DFT results

formula; space group; case; expt.; functional; remark; result
Si5CGe4; R3m; -3% uniaxial strain along [0001], other dimensions held; -; SevenNet-l3i5 (machine-learned potential); -; minimum optical phonon frequency ω_min at the Γ point (imaginary modes negative) 54.76 cm-1
CaMgBiBr; R-3m; -; -; rVV10; -; minimum optical phonon frequency ω_min at the Γ point (imaginary modes negative) 42.98 cm-1
AlSb; -; -; thermal conductivity 56 W/(m K) (300 K); r2SCAN meta-GGA; -; "lattice thermal conductivity at 300 K, averaged over x, y and z 62.37 W/m·K; average lattice thermal conductivity of the isotopically pure crystal at 300 K 66.05 W/m·K"
LaTeSe2O; P4/nmm; -; -; r2SCAN meta-GGA; -; minimum optical phonon frequency ω_min at the Γ point (imaginary modes negative) 41.10 cm-1
SrRuHgH₆; R3m; -; -; OFR2; -; formation enthalpy -0.23 eV per atom
YP₂; P6/mmm; -; -; r2SCAN meta-GGA; -; calculated Eg 0.00 eV
ScY₃Ag₂; P4/mmm; lattice parameters set to LaY₃Ag₂ values; -; rSCAN; -; DOS within ~0.2 eV of EF 1.204 states/eV per atom
Nb₂AuC; P6₃/mmc; -; -; r2SCAN meta-GGA; -; DOS within ~0.2 eV of EF 0.506 states/eV per atom
Cd5S2Te3; I-4m2; -; -; r2SCAN meta-GGA; -; directional harmonic mean hole mass ⟨1/mh*⟩⁻¹ 0.259 m_e
ordered Mg₀.₅Zn₀.₅O; Pmc2₁; -; Mg0.5Zn0.5O (alloy, P63mc): band gap 4.5 eV (film); HSE06 hybrid DFT; -; calculated Eg 3.82 eV
HfMoTi₂S₈; P3m1; -; -; rVV10; -; "elastic stiffness constant C33 51.17 GPa; elastic stiffness constant C44 14.35 GPa; Hill-averaged Poisson ratio 0.223"
Mo₆IrPt; P4/mmm; -; -; PET-MAD-S 1.6 (machine-learned potential); -; K0 248 GPa
Al₃PAs₂; I-4m2; -; -; HSE06 hybrid DFT; -; calculated lowest direct band-gap energy E_dir 2.572 eV
BaZrN2; P4/nmm; -; -; PET-OMAD-S (machine-learned potential); -; "elastic stiffness constant C44 28.71 GPa; Hill-averaged Poisson ratio 0.390; speed of sound (longitudinal, polycrystalline) 4.780 km/s; transverse acoustic velocity vT in polycrystalline form 2.027 km/s; elastic-constant Debye temperature TD 261.1 K"
Ti3Ir2NiAl3; P-62m; -; -; DFT (PBEsol); -; formation enthalpy -0.79 eV per atom
Ca₄BiTe₂Br; I4/mmm; -; -; rVV10; -; V/N 32.6 Å^3/atom
LaMg2Cu2; I4/mmm; -; -; r2SCAN meta-GGA; -; formation enthalpy -0.13 eV per atom
Pb₂SnSSe₂; Imm2; -; -; r2SCAN meta-GGA; doubtful: the gap is so narrow that the bands may be inverted; me* 0.11 m_e
alpha-quartz SiO₂; -; pressure: 8 GPa; "SiO2 (quartz, P3121) at ambient pressure: thermal conductivity 7.5 W/(m K) (298 K, approximate), thermal conductivity 11.1 W/(m K) (single crystal, along c, 311 K, high vacuum apparatus); SiO2 (α-quartz, P3121) at ambient pressure: thermal conductivity 6.2 W/(m K) (single crystal, in the basal plane, 293 K)"; PET-OMat-S (machine-learned potential); -; "lattice thermal conductivity at 300 K, averaged over x, y and z 12.58 W/m·K; phonon thermal conductivity κph in the plane normal to c at 300 K 8.816 W/m·K; c-axis component of the lattice thermal conductivity tensor at 300 K 20.11 W/m·K; average lattice thermal conductivity of the isotopically pure crystal at 300 K 12.63 W/m·K"
Ga₂GeSe; I-42d; pressure: 2 GPa; -; revM06; -; calculated lowest direct band-gap energy E_dir 2.768 eV
HfZr₂S₂Se₄; P3m1; pressure: 1.5 GPa; -; r2SCAN meta-GGA; -; calculated lowest direct band-gap energy E_dir 1.214 eV
GeRu₂O₆; P-31m; lattice parameters set to PbRu₂O₆ values; -; SevenNet-l3i5 (machine-learned potential); without LO-TO splitting; top zone-centre optical mode 516 cm-1
Sn₃S₂Se₄; P3m1; -; -; DFT-LDA; -; me* 0.26 m_e
ZrW₂N₃; Cm; -; -; SevenNet-0 (machine-learned potential); doubtful: it relaxed to a cell whose proportions differ from the given one's by over 8%; minimum optical phonon frequency ω_min at the Γ point (imaginary modes negative) 94.38 cm-1
AlNbO₄; Cmmm; uniaxial [100] strain of -1.5%; -; MACE-MPA-0+D3(BJ) (machine-learned potential); -; V/N 10.4 Å^3/atom
BaBi₂S₂O₄; C2; -; -; SevenNet-0 (machine-learned potential); -; elastic-constant Debye temperature TD 220.7 K
GaSiSb; P-3m1; -; -; DFT-LDA; without LO-TO splitting; top zone-centre optical mode 412 cm-1
Ba₂Li₃Al; Cm; -; -; DFT (PBEsol); -; V/N 30.9 Å^3/atom
MgScCu₂; P4/mmm; -; -; r2SCAN meta-GGA; -; "(ρλ)_ab 10.14 10⁻¹⁶ Ω m²; ρ0 × λ (∥ c) 7.667 10⁻¹⁶ Ω m²"
Ag₂CaPbCl₆; R3; -; -; r2SCAN+rVV10; -; formation enthalpy -1.51 eV per atom
Ga₇P₂AsSb₄; R3m; -; -; r2SCAN meta-GGA; -; "a-axis lattice constant 4.158 Å; length of lattice vector c 71.38 Å; ρ 5.182 g/cc; mean distance to the closest neighbouring atom 2.486 Å"
ordered Ga₀.₅Al₀.₅Te₀.₁₂₅Se₀.₈₇₅; P3m1; +2% strain along the [11-20] axis, no transverse cell relaxation; -; DD-RSH-CAM+SOC; -; calculated Eg 1.38 eV